Formula; Symmetry; System; Method; Remark; ΔHf [eV/atom]; measured
K2CdPb; Cmcm; -; SG4; -; -0.1; -
NpSb2; P4/nmm; -; r²SCAN; not the ground state; -0.6; -
La3Sb2Te; P-3m1; -; TPSS; doubtful: it includes the strain energy of another functional's geometry; -1.5; -
Ti2Co3Ga; R-3m; -; r²SCAN; -; -0.3; -
ScZrP2; R-3m; -; MACE-MPA-0 (machine-learned potential); -; -1.5; -
Ti3NbCu2; P4/mmm; -; BLYP; -; 0.0; -
Ti3SSe3Te2; P3m1; -; PET-OMAD-S (machine-learned potential); doubtful: it includes the strain energy of another functional's geometry; -1.0; -
MnFe2PtPd2; P2/m; -; PBEsol; not the ground state; -0.1; -
Y2SiO5; Pnma; -; r²SCAN; -; -3.6; Y2SiO5 (C2/c): formation enthalpy = -2868 kJ/mol (high-temperature drop solution calorimetry)
Li2AgF3; P-3m1; -; RPA@r²SCAN; -; -2.4; -
Tl2BaPtO4; I-4m2; -; OFR2; doubtful: a missing or small moment may come from starting with too little spin, or none; -1.1; -
Rb2TaNbO6; Imm2; -; r²SCAN; -; -2.8; -
CsScCdCl6; P312; -; PBEsol; -; -1.8; -
CuSe2F; C2221; -; SevenNet-0 (machine-learned potential); doubtful: it relaxed to a cell whose proportions differ from the given one's by over 8%; -0.6; -
SrAu3Ni2; P6/mmm; -; RPA@PBEsol; doubtful: it includes the strain energy of another functional's geometry; -0.2; -
AgCuHgSiSe4; I-4; -; PBEsol+D3(BJ); doubtful: it includes the strain energy of another functional's geometry; -0.2; -
RuWO4; Cmmm; -; WC; doubtful: it includes the strain energy of another functional's geometry; -1.6; -
Ba2Ir3Pt; C2/m; -; BLYP; doubtful: it includes the strain energy of another functional's geometry; -0.3; -
Ca3Cu7MgZn; R-3m; R-3m-ordered, unlike-pair fraction 100%; PET-OMat-S (machine-learned potential); -; -0.1; -
CdTiGa2; P4/mmm; -; r²SCAN; -; -0.2; -
IrCu4Al5; C2/m; -; PBEsol; -; -0.4; -
Li2Al; Cmcm; -; r²SCAN; -; -0.1; -
BaSn2Te3; P-3m1; P3m1-ordered, unlike-pair fraction 33%; r²SCAN; -; -0.8; -
LiMgSc8Cu2Zn4; P2/m; -; N12; doubtful: it includes the strain energy of another functional's geometry; -0.2; -